DFT results

YScInN3 in P2/m, neutral indium on the yttrium site (In_Y), 24-atom simulation cell; HSE12s; calculated max. energy gap near E_F: 2.627 eV; calculated electronic gap between occupied and empty levels: 2.627 eV
Mg2SiO4 in P-3m1; HSE; calculated max. energy gap near E_F: 6.661 eV; calculated electronic gap between occupied and empty levels: 6.661 eV; vs expt.: Mg2SiO4 (Pnma): optical gap 8.4 eV (optical absorption and reflectivity)
AlNbO4 in P2/c, Mg substituting for Al, 1 in 8; r²SCAN+rVV10; calculated max. energy gap near E_F: 3.695 eV; calculated electronic gap between occupied and empty levels: 0.000 eV
RbK2Ag3Sb2 in R-3m, neutral vacancy on the potassium sublattice (V_K), 32-atom simulation cell; HSE; calculated max. energy gap near E_F: 1.590 eV; calculated electronic gap between occupied and empty levels: 0.000 eV
CaTl2O4 in Cmcm; HSE; calculated max. energy gap near E_F: 1.071 eV; calculated electronic gap between occupied and empty levels: 1.071 eV
CaWO4 in I41/a, Sc substituting for Ca, 1 in 8; GGA-PBEsol; calculated max. energy gap near E_F: 3.695 eV; calculated electronic gap between occupied and empty levels: 0.000 eV
MgCdSSe in P3m1; DFT-LDA; calculated max. energy gap near E_F: 1.079 eV; calculated electronic gap between occupied and empty levels: 1.079 eV
Al2B4N5As in R3; HSE03; calculated max. energy gap near E_F: 4.125 eV; calculated electronic gap between occupied and empty levels: 4.125 eV
Tl6SI4 in P4/mnc, cadmium substituting for thallium (Cd_Tl) (site 1 of 2), 1 out of 24; SOGGA; calculated max. energy gap near E_F: 0.894 eV; calculated electronic gap between occupied and empty levels: 0.114 eV; vs expt.: undoped Tl6SI4 (P4/mnc): band gap 2.04 eV
MgNi4O8 in R-3m; HSE; calculated max. energy gap near E_F: 1.778 eV; calculated electronic gap between occupied and empty levels: 1.778 eV; highest spin magnetic moment among all atomic sites: 1.714 μ_B
Na4TlI5 in Immm; GGA-PBEsol; calculated max. energy gap near E_F: 2.948 eV; calculated electronic gap between occupied and empty levels: 2.948 eV
YWN3 in Pm; HSE; calculated max. energy gap near E_F: 1.914 eV; calculated electronic gap between occupied and empty levels: 1.914 eV
SrAgBiSe3 in P2_1/m; GGA-PBEsol; calculated max. energy gap near E_F: 0.849 eV; calculated electronic gap between occupied and empty levels: 0.849 eV
Mg2Cd4S3Se3 in P2/m, neutral F interstitial, 24-atom cell; HSE (remark: doubtful: a hybrid seldom loses a moment, so this one has probably kept a false state from its start); calculated max. energy gap near E_F: 0.681 eV; calculated electronic gap between occupied and empty levels: 0.000 eV; total magnetization of the cell: 0.000 μ_B; highest spin magnetic moment among all atomic sites: 0.000 μ_B
TiS3 in P2_1/m; HSE06+D3(BJ); calculated max. energy gap near E_F: 1.101 eV; calculated electronic gap between occupied and empty levels: 1.101 eV; vs expt.: band gap 1.3 eV
Ga5Al3Se7S in P3m1; DFT-LDA; calculated max. energy gap near E_F: 0.741 eV; calculated electronic gap between occupied and empty levels: 0.741 eV
LaInOSe2 in Aem2, neutral vacancy on the lanthanum sublattice (V_La), 30-atom simulation cell; GGA-PBEsol; calculated max. energy gap near E_F: 0.497 eV; calculated electronic gap between occupied and empty levels: 0.000 eV
K2TeBr4I2 in I4/m, Bi substituting for Te, 1 in 4; RS-DDH; calculated max. energy gap near E_F: 2.105 eV; total magnetization of the cell: 1 μ_B; highest spin magnetic moment among all atomic sites: 0.132 μ_B
Cs2GeAs2 in Ibam, S substituting for As, 1 in 12; GGA-PBEsol (remark: doubtful: the moment doesn't fit the electron count, so bands are partly filled on this k-mesh); calculated max. energy gap near E_F: 0.658 eV; calculated electronic gap between occupied and empty levels: 0.000 eV
NaZnSeH in R-3m, copper substituting for zinc (Cu_Zn), 1 out of 8; HSE; calculated max. energy gap near E_F: 1.805 eV; calculated electronic gap between occupied and empty levels: 1.027 eV; total magnetization of the cell: 1 μ_B; highest spin magnetic moment among all atomic sites: 0.412 μ_B
W2Mo2S5Te3 in P3m1, neutral vacancy on the tellurium sublattice (V_Te) (site 3 of 3), 48-atom simulation cell; HISS; calculated max. energy gap near E_F: 0.331 eV; calculated electronic gap between occupied and empty levels: 0.331 eV
SrPbTeO6 in P312, neutral native tellurium interstitial (Te_i), 27-atom simulation cell; DSH+SOC; calculated max. energy gap near E_F: 3.934 eV; calculated electronic gap between occupied and empty levels: 3.934 eV
FeC6N6H8O2 in C2/m, F substituting for O, 1 in 4; HSE (remark: doubtful); calculated max. energy gap near E_F: 1.337 eV
Li2Ag2TiS4 in I-42m; HSE; calculated max. energy gap near E_F: 2.488 eV; calculated electronic gap between occupied and empty levels: 2.488 eV